Calculated properties

| Crystal | Space group | Case | experiment | Theory | Remark | Result |
|---|---|---|---|---|---|---|
| Hf2RuCu | Fm-3m, cubic | +0.8% uniaxial strain along [110] | - | DFT-r2SCAN | - | theoretical density 12.79 g/cm3; average nearest-neighbor distance ⟨dNN⟩ 2.794 Å; shortest bond length from Hf to its first coordination sphere 2.793 Å; first-shell Hf bond distance (max.) 2.810 Å; avg. transverse strain εT -0.289 % |
| ZrSnS4 | I-4, tetragonal | - | - | TASK | doubtful | directional harmonic mean hole mass ⟨1/mh*⟩⁻¹ 1.516 mₑ |
| Cu3Au-type MnNi3 | - | +1% uniaxial strain along [001] | - | PET-OMat-S (machine-learned potential) | - | ΔE vs. the undeformed cell 0.486 meV/atom; applied uniaxial stress (σ > 0 for tension) 1.433 GPa |
| PbCd3TeSSe2 | Cm, monoclinic | - | - | PBEsol+SOC | doubtful: it includes the strain energy of another functional's geometry | enthalpy of formation -0.42 eV/atom |
| Mg2GeO4 | Imma, orthorhombic | - | - | SevenNet-l3i5 (machine-learned potential) | - | enthalpy of formation -2.33 eV/atom |
| AlSb | F-43m, cubic | +2.4% biaxial strain in the (110) plane, other dimensions held | - | DFT (LDA) | - | ΔE vs. the undeformed cell 13.10 meV/atom; direction-averaged in-plane stress σip (positive for tension) 2.953 GPa |
| Pb3Ge2S3Se2 | R3m, rhombohedral | on the lattice of Pb3Sn2S3Se2 | - | r2SCANh+SOC | doubtful: the cells may differ in a second way, such as a distortion that only some of them made, so their differences needn't come from the stated change | calculated band gap 1.10 eV |
| Sm2O2S | P-3m1 | - | volume 17.56 Å³/atom (diffraction) | DFT-HSE06 | - | mean atomic volume 17.6 Å3/atom |
| ZrPbO4 | I4_1/a, tetragonal | - | - | DFT-r2SCAN | - | CBM effective mass 0.41 mₑ |
| RuAuBi2O6 | R3 | - | - | DFT-PBEsol | - | near-Fermi-level density of states (DOS, window half-width ≈ 0.2 eV) 0.488 states/eV per atom; spin polarization near the Fermi level -3.42 %; largest atomic spin magnetic moment 0.147 Bohr magnetons |
| CdZnSi2As4 | I-4, tetragonal | - | - | WC | doubtful: it includes the strain energy of another functional's geometry | enthalpy of formation -0.12 eV/atom |
| CaF2 | Fm-3m | -1.5% uniaxial strain along [111] | unstrained CaF2 (fluorite, Fm-3m): smallest direct gap 11.7 eV (single crystal, Γ15-Γ1 interband transition, above exciton peak, reflection spectra) | DFT-PBEsol | - | calculated minimum direct band gap 7.488 eV |